Computed values

triclinic MgO10V4 in P-1 | r²SCAN+U | calculated E_P at the smallest direct gap 0.04 eV | calculated offset of the absorption edge above E_g 0.38 eV | double refraction for 589 nm light 0.329 | refractive index at 589 nm 2.42
monoclinic CoO6TeZn2 in C2/c | r²SCAN+U | mass density 5.97 g/cm^3 | energy relative to competing phases -17 meV atom⁻¹
monoclinic CdCu2GeS3Te in Cm | HSE06, on the structure from r²SCAN | high-frequency dielectric constant (HSE06) 7.68
tetragonal Co3RuSc4 in P4/mmm | r²SCAN, for the best-conducting or the mean polarisation (remark: above a zero of ε1 at 0.56 eV that is too damped to count) | first plasmon energy E_p (best-conducting or mean polarisation) 12.83 eV
cubic Cr4MgS8 in F-43m | DFT (r2SCAN) | magnetic moment 0.77 Bohr magnetons per atom
SrTi2As2O in P4/mmm | DFT (r2SCAN) | mass density 5.05 g/cm^3 | energy relative to competing phases 33 meV atom⁻¹ | cohesive energy E_c 5.05 eV/atom | electronic DOS g(E_F) 0.33 per eV per atom
orthorhombic CuInSSe in I2_12_12_1 | hybrid DFT (HSE06) | calculated band gap 0.98 eV [expt.: CuInSSe (alloy, I-42d): band gap 1.2 eV]
tetragonal NSc2 in I4_1/amd | DFT (r2SCAN) | G-modulus 85 GPa | Young's modulus 207 GPa
triclinic As2CaP in P-1 | DFT (r2SCAN) | enthalpy of formation -0.70 eV/atom
tetragonal ordered Ba0.8Sr0.2O in I4/m | ensemble Monte Carlo (on r²SCAN's valleys corrected by HSE06) (remark: still rising where the simulation ends) | peak electron drift velocity at 600 K 1.008 10⁷ cm/s
orthorhombic HfSbTe in Immm | DFT (r2SCAN) | magnetic moment 0.00 Bohr magnetons per atom
CoNbO4 in C2/m | Boltzmann equation in r²SCAN+rVV10 | wave-like tunneling fraction of the lattice thermal conductivity at 300 K from the Boltzmann transport equation with r2SCAN 1.03 % | κ_L,max/κ_L,min at 300 K (r2SCAN, BTE) 1.34 | smallest eigenvalue of the κ_L tensor at 300 K (r2SCAN-BTE) 23.74 W m⁻¹ K⁻¹ | r2SCAN Boltzmann-equation mean phonon linewidth relative to frequency at 300 K 0.75 % | mean phonon thermal conductivity κ_ph at 300 K calculated using r2SCAN with van der Waals corrections 26.8 W m⁻¹ K⁻¹
tetragonal InLaO in P4/nmm, temperature: 300 | DFT (r2SCAN) | proportion of heat-carrying phonon scattering due to four-phonon interactions in an r2SCAN BTE calculation at 300 K 14.2 % | cutoff MFP giving half of the total lattice thermal conductivity at 300 K by the BTE with the r2SCAN meta-GGA 3.4 nm
tetragonal Ba3Sn2 in I4/mmm | r²SCAN+rVV10 | maximum magnetic moment on an individual atom 0.08 μB | J_s 0.05 T | Fermi-level spin polarization magnitude 6 %
tetragonal AlAs3In2 in I-4m2 | an independent-particle absorption spectrum (r²SCAN+rVV10, shifted to HSE06's gap) | theoretical maximum solar cell efficiency for a film 30 nm thick 8.7 % | calculated offset of the absorption edge above E_g 0.09 eV | double refraction for 589 nm light 0.027 | refractive index at 589 nm 3.62
SrMnO2Br in Cmcm | r²SCAN+U | phonon mean free path at 50% cumulative lattice thermal conductivity at 300 K (BTE, r2SCAN+U) 11.7 nm | four-phonon scattering fraction for heat-carrying modes at 300 K from the Boltzmann transport equation with r2SCAN+U 14.0 %
monoclinic Ca2NbNdO6 in Pc | DFT (r2SCAN) | κ_ph,a (300 K, r2SCAN BTE) 1.69 W m⁻¹ K⁻¹ | κ_L along b at 300 K (r2SCAN, phonon BTE) 1.54 W m⁻¹ K⁻¹ | c-axis κ_lat at 300 K from first-principles Boltzmann transport (r²SCAN) 1.69 W m⁻¹ K⁻¹ | cutoff MFP giving half of the total lattice thermal conductivity at 300 K by the BTE with the r2SCAN meta-GGA 21.8 nm | average lattice thermal conductivity κ_L at 300 K without isotope scattering (Boltzmann transport equation, r2SCAN) 1.64 W m⁻¹ K⁻¹ | proportion of heat-carrying phonon scattering due to four-phonon interactions in an r2SCAN BTE calculation at 300 K 21.2 %
BaSb2O6 in P-31m | DFT (r2SCAN) | mass density 5.56 g/cm^3 | energy relative to competing phases -155 meV atom⁻¹ | cohesive energy E_c 4.76 eV/atom
Ta2Se in P4/nmm | r²SCAN+rVV10 | enthalpy of formation -0.54 eV/atom
rhombohedral F6PdZn in R-3 | r²SCAN+rVV10 | enthalpy of formation -1.93 eV/atom
trigonal O2Pr2S in P-3m1 | DFT (r2SCAN) | minimum Grüneisen parameter of zone-center modes above 50 cm⁻¹ 0.76 | mode Grüneisen parameter of the highest-frequency zone-center phonon 0.76 | pressure coefficient dν/dP of the highest optical mode at Γ 2.85 cm⁻¹ per GPa | maximum zone-center phonon frequency without the nonanalytic correction 420 cm^-1 | pressure coefficient of the highest-frequency Raman-active mode 3.11 cm⁻¹ per GPa | bulk modulus B under hydrostatic conditions 112 GPa
Mn3Al10 in P63/mmc | r²SCAN, from the optical spectrum | plasma frequency of the conduction electrons 2.28 eV
Li4ReO5 in I4/m | DFT (r2SCAN) | lowest principal plasma energy 0.17 eV | ratio of the second-largest to the largest principal plasma energy 0.05 | total solar absorptance of a smooth, flat surface 73 % | light transmittance τ_v of a layer of thickness 10 nm under daylight illumination 94 % | localised surface plasmon Q factor (−ε_1/ε_2) for 633 nm light 0.00 | reflectance R at λ = 633 nm 13 %
orthorhombic InScSn in Cmcm | DFT (r2SCAN) | incompressibility 68 GPa
CaHgSn2P4 in I-4, (121) surface | r²SCAN+rVV10 | surface energy γ 0.68 J m⁻²
orthorhombic SeSi in Pnma, temperature: 300, mass of: Si, mass: 72.6 | Boltzmann equation in r²SCAN+D4, with Si's mass set to 72.6 | wave-like tunneling fraction of the lattice thermal conductivity at 300 K from the Boltzmann transport equation in r2SCAN with the mass of one element altered 3.00 % | four-phonon scattering fraction for heat-carrying modes at 300 K from the Boltzmann transport equation with r2SCAN and an altered atomic mass for one element 21.0 % | mean free path Λ_50 at which the normalized cumulative κ_lat reaches 0.5 (r²SCAN BTE, one element's mass modified, T = 300 K) 8.8 nm | a-axis lattice thermal conductivity κ_lat at 300 K with mass substitution on one element (r2SCAN, phonon BTE) 0.74 W m⁻¹ K⁻¹ | phonon thermal conductivity along the b axis at T = 300 K from r²SCAN Boltzmann transport calculations with the mass of one atomic species modified 5.32 W m⁻¹ K⁻¹ | r²SCAN Boltzmann transport lattice thermal conductivity κ_lat along c at 300 K with an artificial mass for one element 1.78 W m⁻¹ K⁻¹
hexagonal Co4FePr in P-6m2 | r²SCAN, for the best-conducting or the mean polarisation | first plasmon energy E_p (best-conducting or mean polarisation) 8.42 eV
orthorhombic Cu2GeS2Se2Zn in Pmn2_1 | DFT (r2SCAN) | mass density 5.03 g/cm^3 | energy relative to competing phases 7 meV atom⁻¹ | cohesive energy E_c 3.50 eV/atom
orthorhombic GeLi2O3 in Cmc2_1 | HSEsol | calculated smallest direct gap 5.78 eV | mass density 3.59 g/cm^3 | energy relative to competing phases 22 meV atom⁻¹ [expt.: optical gap 6.0 eV, density 3.5 g/cm³ (single crystal, 293 K, ultrasonic velocity)]
orthorhombic Cu2S2SeSi in Imm2 | hybrid DFT (HSE06) | magnetic moment 0.00 Bohr magnetons per atom
luzonite-type In0.25Ga0.75N | hybrid DFT (HSE06) | calculated smallest direct gap 2.16 eV | calculated energy gap including spin-orbit interaction 2.15 eV | mass density 6.40 g/cm^3 | energy relative to competing phases 74 meV atom⁻¹ [expt.: In0.25Ga0.75N (alloy, wurtzite, P63mc): band gap 2.71 eV (film, spectroscopic ellipsometry); In0.25Ga0.75N (alloy, P63mc): band gap 2.55 eV (film, 105 nm, 295 K, optical transmission)]
tetragonal FeNi7 in P4/mmm | DFT (r2SCAN) | magnetic moment 0.99 Bohr magnetons per atom